B<sub>2</sub>CoFe (Pmn2<sub>1</sub>), (100)-oriented surface, 9.0 Å film
functional: DFT (PBE)
remark: doubtful: it includes the strain energy of another functional's geometry
surface energy: 3.0 J/m²

Zr4InGa (P-6m2)
functional: DFT (PBE)
theoretical energy band gap: 0.0 eV

rock-salt cerium monotelluride
functional: HSE06 hybrid DFT
highest spin magnetic moment among all atomic sites: 0.998 μ_B
lab value: ordered moment = 0.3 μB (for Ce)

GaInN<sub>6</sub>Sc<sub>4</sub> (C2/m)
functional: DFT (PBE)
a-axis lattice constant: 16.43 Å
lattice constant b: 3.210 Å
c lattice constant: 5.567 Å

ordered Ge<sub>0.25</sub>Si<sub>0.75</sub> (P2<sub>1</sub>/m), neutral H<sub>i</sub> defect, 32-atom cell
functional: DFT-LDA
remark: doubtful
cell spin magnetic moment: 0.000 μ_B
highest spin magnetic moment among all atomic sites: 0.000 μ_B

B1 barium sulfide, (110)-oriented surface, 20.2 Å film
functional: HSE06 hybrid DFT
theoretical energy band gap: 2.5 eV
lab value: bulk BaS (rock salt, Fm-3m): band gap = 3.78 eV (indirect)

HfSSe (P3m1)
functional: HSE06@PBE
theoretical energy band gap: 1.4 eV

BiSbSnTe<sub>4</sub> (R3m), 2D sheet, 1 layer
functional: optB88-vdW
remark: doubtful
ionization potential: 5.2 eV

ordered Ge<sub>0.25</sub>Si<sub>0.75</sub>O<sub>2</sub> (Cmmm), neutral O<sub>i</sub> defect, 24-atom cell, from the pure elements
functional: rSCAN
remark: doubtful: it includes the strain energy of another functional's geometry
defect formation energy: 4.2 eV

CoNi<sub>2</sub>Si<sub>6</sub> (Immm), (001)-oriented surface, 5.7 Å film
functional: MACE-MPA-0 (machine-learned potential)
surface energy: 1.4 J/m²

chalcopyrite AGSe, As<sub>Se</sub> defect, 1 in 16
functional: DFT (PBE)
cell spin magnetic moment: 0.926 μ_B
highest spin magnetic moment among all atomic sites: 0.151 μ_B

SnSi2 (Cm)
functional: PET-MAD-S 1.6 (machine-learned potential)
formation energy from the elements: 0.1 eV per atom

ordered Na<sub>0.5</sub>Li<sub>0.5</sub>Ta<sub>0.5</sub>Nb<sub>0.5</sub>O<sub>3</sub> (R3)
functional: MACE-MPA-0+D3(BJ) (machine-learned potential)
formation energy from the elements: -2.8 eV per atom

Cd<sub>6</sub>S<sub>5</sub>Se (Cm), Zn<sub>Cd</sub> defect (site 1 of 6), 1 in 18
functional: DFT-LDA
remark: doubtful: it includes the strain energy of another functional's geometry
energy of substitution: -0.3 eV

Si<sub>8</sub>Ta<sub>3</sub>Ti<sub>5</sub> (Pmm2)
functional: rVV10
electronic DOS in a window of about ±0.4 eV centered on the Fermi energy: 0.595 states/eV per atom

MoS<sub>3</sub>Se<sub>3</sub>W<sub>2</sub> (Cm), 2D sheet, 1 layer
functional: HSE06 hybrid DFT
remark: doubtful
electron affinity χ: 3.4 eV